In the lab, LaYO3 (Pnma) shows a static permittivity of 29 (film, La2O3 and Y2O3 combined 1:1). With GGA-PBEsol, we obtain for LaYO3 [P3m1, trigonal] a static permittivity of 21.7. Calculations on Al3PAsSb [Cm, monoclinic] (+3% (001) biaxial strain) with GGA-PBEsol (remark: doubtful) yield a static permittivity of 12.6. In the lab, unstrained ZnS (sphalerite, F-43m) shows a static permittivity of 8.3 (at 10^12 Hz). With GGA-PBE, we obtain for 4H-ZnS ((0001) plane strained biaxially by +3.6%, remaining dimensions unchanged) a static permittivity of 10.5. Measurements on ScN (Fm-3m) find a static permittivity of 29.5 (film, spectroscopic ellipsometry). Calculations on ScN [F-43m] (on the lattice of InN) with GGA-PBEsol yield a static permittivity of 14.6. Calculations on ZrSiC2 [R3m] with GGA-PBEsol (remark: doubtful) yield a static permittivity of 20.8. Experiment gives unstrained AlP (zincblende, F-43m) a static permittivity of 9.8. Calculations on B3 AlP (in the GaP lattice) with LDA yield a static permittivity of 10.3. Calculations on Mg2Cd2CaZnS6 [Cm, monoclinic] with GGA-PBEsol yield a static permittivity of 8.1. With LDA, we obtain for TiSi5N8 [I-4, tetragonal] a static permittivity of 11.3. Calculations on Ba2HfZrO6 [P4/mmm, tetragonal] (under 1.5 GPa) with GGA-PBEsol yield a static permittivity of 51.0. When SrF2 (Fm-3m) is measured, the static permittivity is 6.5 (fluorite, 298 K). Calculations on cubic SrF2 with LDA yield a static permittivity of 6.6. Measurements on unstrained Ba2MgWO6 (complex perovskite, Fm-3m) find a static permittivity of 19 (at microwave frequency). Calculations on cubic double perovskite Ba2MgWO6 (uniaxially strained by -4.5% along [001], zero transverse strain) with GGA-PBE yield a static permittivity of 20.9. With GGA-PBEsol, we obtain for ScZnInO4 [R3m, rhombohedral] a static permittivity of 13.6. With GGA-PBE, we obtain for ordered Mg0.5Zn0.5Se [P3m1, trigonal] (under uniaxial strain of +0.75% in the [11-20] direction) a static permittivity of 9.1. In the lab, unstrained GeO2 (P42/mnm) shows a static permittivity of 14.5 (single crystal, in the basal plane, infrared reflectance). With GGA-PBEsol, we obtain for rutile GeO2 (shear strain of +4.5% between the [100] and [001] directions) a static permittivity of 14.1. In experiments on CeO2 (Fm-3m), the static permittivity is 21.2 (293 K, at 0.5 to 1.5 MHz). Calculations on CeO2 [I4_1/amd, tetragonal] with GGA-PBEsol yield a static permittivity of 21.1. Calculations on Al3P2As [P3m1, trigonal] (uniaxially strained by +1% along [0001], zero transverse strain) with GGA-PBE yield a static permittivity of 10.9.